Simulation summary

Calculations on In5Sb4As in R3m with SevenNet-l3i5 (machine-learned potential) yield a volume of 35 Å³ per atom.

Calculations on Mn2AuAl in Pmmm (-1.5% biaxial strain in the (001) plane) with GGA-PBEsol yield a volume of 14 Å³ per atom.

Calculations on Pb2SiSe4 in P21/c with GFN1-xTB (tight binding) yield a volume of 25 Å³ per atom. As measured, Pb2SiSe4 (P21/c) has a volume of 27.97 Å³/atom (diffraction).

With r²SCAN, we obtain for B20 PtAl in P213 (at 8 GPa) a volume of 14 Å³ per atom.

With PET-MAD-S 1.6 (machine-learned potential), we obtain for Mg3Ti2O7 in Cmc21 a volume of 10 Å³ per atom.

Calculations on SnCdO2 in P4mm with MACE-MPA-0+D3(BJ) (machine-learned potential) yield a volume of 16 Å³ per atom.

Calculations on MgZnSn2O6 in R3 with rigid-ion Morse (force field) yield a volume of 11 Å³ per atom.

Calculations on RuCoAl2 in P21 (+1.5% biaxial strain in the (100) plane) with LDA yield a volume of 13 Å³ per atom.

With PET-OMat-S (machine-learned potential), we obtain for V4CN3 in Pm-3m a volume of 9 Å³ per atom.

With GGA-PBE, we obtain for Mg2SnGeO6 in R3 a volume of 11 Å³ per atom.

Calculations on Mg2PtO4 in Imma (-0.75% uniaxial strain along [001]) with PET-MAD-S 1.6 (machine-learned potential) yield a volume of 11 Å³ per atom.

Calculations on InGaAl2O6 in R3 with GGA-PBE yield a volume of 10 Å³ per atom.

Calculations on Ge7Sn in P3m1 (+1.5% biaxial strain in the (0001) plane) with GFN1-xTB (tight binding) yield a volume of 26 Å³ per atom.

Calculations on Ru in P63/mmc with r²SCAN yield a volume of 14 Å³ per atom.

Calculations on β-Si3N4 in P63/m with GGA-PBE yield a volume of 11 Å³ per atom. As measured, Si3N4 (P63/m) has a volume of 10.39 Å³/atom (150 K, diffraction).

With r²SCAN, we obtain for Al2Cu in P4/mmm a volume of 16 Å³ per atom. In the lab, Al2Cu (I4/mcm) shows a volume of 14.96 Å³/atom (diffraction).

Calculations on sellaite (MgF2) with PET-MAD-S 1.6+D3(BJ) (machine-learned potential) yield a volume of 11 Å³ per atom. Experiment gives MgF2 (P42/mnm) a volume of 10.87 Å³/atom (diffraction).

Calculations on GaAl in R-3m with SevenNet-0 (machine-learned potential) yield a volume of 17 Å³ per atom.

Calculations on Ge5STe4 in I4/mmm (at 4 GPa) with PET-OMat-S (machine-learned potential) yield a volume of 24 Å³ per atom.

Calculations on CoPtAgAl in F-43m with PET-OMat-S (machine-learned potential) yield a volume of 14 Å³ per atom.

Calculations on Ta2MoHg in Fm-3m with GGA-PBEsol yield a volume of 18 Å³ per atom.

Calculations on OsSi in P63/mmc (started as NiAs type) with GGA-PBE yield a volume of 15 Å³ per atom. In experiments on OsSi (P213), the volume is 13.22 Å³/atom (diffraction).

Calculations on SnGe in F-43m with GFN1-xTB (tight binding) yield a volume of 28 Å³ per atom.

Calculations on CoNiSi4 in P4/mmm (-1.6% uniaxial strain along [100]) with GFN1-xTB (tight binding) yield a volume of 14 Å³ per atom.

Calculations on MgZnO2 in Pm (-1% biaxial strain in the (001) plane) with rigid-ion Morse (force field) yield a volume of 9 Å³ per atom.

With MACE-MPA-0 (machine-learned potential), we obtain for LiAg3I4 in C2/m a volume of 29 Å³ per atom.

With GGA-PBEsol, we obtain for ErHfC4 in Pmmm a volume of 10 Å³ per atom.

Calculations on Ti2NbTa2C5 in R3m (-3% uniaxial strain along [1-100]) with GGA-PBEsol yield a volume of 10 Å³ per atom.

With Stillinger-Weber (force field), we obtain for Cd3S2Se in P3m1 a volume of 26 Å³ per atom.

Calculations on Ga4TeSe2S in P3m1 with PBE+D3(BJ) yield a volume of 25 Å³ per atom.

Calculations on GeSi2 in P3m1 (+2% uniaxial strain along [0001]) with PW91 yield a volume of 22 Å³ per atom.

Calculations on rhombohedral LiNbO3 in R3c (-2% uniaxial strain along [1-100]) with GGA-PBEsol yield a volume of 10 Å³ per atom. As measured, unstrained LiNbO3 (R3c) has a volume of 10.62 Å³/atom (293 K, diffraction).